Q: What does r2SCAN0 give for C₁₀H₁₄O₄Pt in P1̄, triclinic (biaxial ε∥ = -1%, (001) plane)?
A: The computed smallest direct gap is 4.543 eV.

Task: estimate the PBEsol result for α-quartz SiO2 in P3221 (+3% shear strain between [0001] and [11-20]).
Answer: computed smallest direct gap 5.976 eV
As measured, unstrained SiO2 (P42/mnm) has an optical gap of 8.75 eV (single crystal, 290 K, optical absorption threshold).

Task: estimate the BEEF-vdW result for Sn4Si3Ge in P3m1 (-0.75% biaxial strain in the (0001) plane).
Answer: computed smallest direct gap 0.222 eV

Task: estimate the LDA result for trifluoroarsine in Ama2, orthorhombic.
Answer: computed smallest direct gap 5.543 eV

Q: What does HSE06@PBE give for Cs₃AuGe₄ in Pmmn, orthorhombic (biaxial ε∥ = +2.4%, (001) plane)?
A: The computed smallest direct gap is 1.413 eV.

Task: estimate the evGW0@PBEsol result for HfSn₄S₇Se₃ in P3m1, trigonal.
Answer: computed smallest direct gap 2.044 eV

Task: estimate the HSE06 result for 8H-zinc monosulfide (+2.4% biaxial strain in (112̄0), no Poisson relaxation).
Answer: computed smallest direct gap 3.017 eV, energy relative to the unstrained structure 10.88 meV per atom and average in-plane normal stress (+ tensile, − compressive) 3.802 GPa
Experimentally, unstrained ZnS (8H, P63mc) has a band gap of 3.83 eV.

Q: What does DD-r2SCANH give for InSO₃H in P1̄, triclinic (at the lattice parameters of InSeO₃H)?
A: The computed smallest direct gap is 3.602 eV and the median energy of optical excitations is 10.17 eV.

Q: What does r2SCAN0 give for CaBNO₅ in P3₁21, trigonal?
A: The computed smallest direct gap is 6.334 eV.

Task: estimate the HSE06 result for Rb3TaSeTe3 in R3m (on the lattice of K3TaSeTe3).
Answer: computed smallest direct gap 2.036 eV

Q: What does SCAN give for Cd₃SnSi₂O₈ in C2/m, monoclinic?
A: The computed smallest direct gap is 2.122 eV.

Task: estimate the LDA result for tin monocarbide in P6₃mc, hexagonal (-0.8% axial strain in the [112̄0] direction).
Answer: computed smallest direct gap 0.951 eV

Q: What does PBEsol+D3(BJ) give for Ga2Al4P3Sb3 in P-4m2 (-1.2% biaxial strain in the (001) plane)?
A: The computed smallest direct gap is 0.444 eV.

Task: estimate the DD-r2SCANH result for KTaO3 in Pm-3m.
Answer: computed smallest direct gap 4.672 eV
In the lab, it shows a smallest direct gap of 4.15 eV (295 K, spectroscopic ellipsometry).

Task: estimate the TM result for double perovskite LiLa₂TaO₆ ([100], [010] shear strain component = +3.6%).
Answer: computed smallest direct gap 3.992 eV

Task: estimate the HSE06 result for hafnium titanate in Pmmn, orthorhombic.
Answer: computed smallest direct gap 3.722 eV

Task: estimate the CAM-B3LYP result for hexagonal dilithium peroxide in P6₃/mmc, hexagonal.
Answer: computed smallest direct gap 8.046 eV
In experiments on it, the optical gap is 3.0 eV (powder, 295 K, UV/Vis diffuse reflectance).

Q: What does HSE06 give for Rb2Al2BiAsH2 in Pm?
A: The computed smallest direct gap is 1.871 eV.

Task: estimate the AM05 result for Al₈C₂S₇O in Cm, monoclinic (biaxial ε∥ = -0.75%, (010) plane).
Answer: computed smallest direct gap 2.148 eV

Q: What does HSE06 give for Cs₂La₂TeSe₃ in P3m1, trigonal (biaxial ε∥ = +1%, (112̄0) plane)?
A: The computed smallest direct gap is 2.795 eV, the directional harmonic mean hole mass ⟨1/mh*⟩⁻¹ is 0.699 m0, the energy relative to the unstrained structure is 1.348 meV per atom and the average in-plane normal stress (+ tensile, − compressive) is 0.583 GPa.

Q: What does HSE06 give for TiSSe in I2₁2₁2₁, orthorhombic (+2% axial strain along [010] at fixed cross-section)?
A: The computed smallest direct gap is 2.205 eV.

Q: What does HSE06+D3 give for 1T-hafnium(IV) selenide (+3% axial strain along [0001] at fixed cross-section)?
A: The computed smallest direct gap is 2.244 eV, the directional harmonic mean hole mass ⟨1/mh*⟩⁻¹ is 0.266 m0, the energy relative to the unstrained structure is 1.169 meV per atom and the σ (uniaxial, tension positive) is 0.547 GPa.
In the lab, unstrained HfSe2 (1T, P-3m1) shows a smallest direct gap of 2.02 eV (reflectivity).

Task: estimate the HSE06 result for TlNbOBr₄ in C2, monoclinic (biaxial ε∥ = -0.8%, (010) plane).
Answer: computed smallest direct gap 2.102 eV

Q: What does PBE0 give for Mg2TiGeO6 in C2/m?
A: The computed smallest direct gap is 4.857 eV.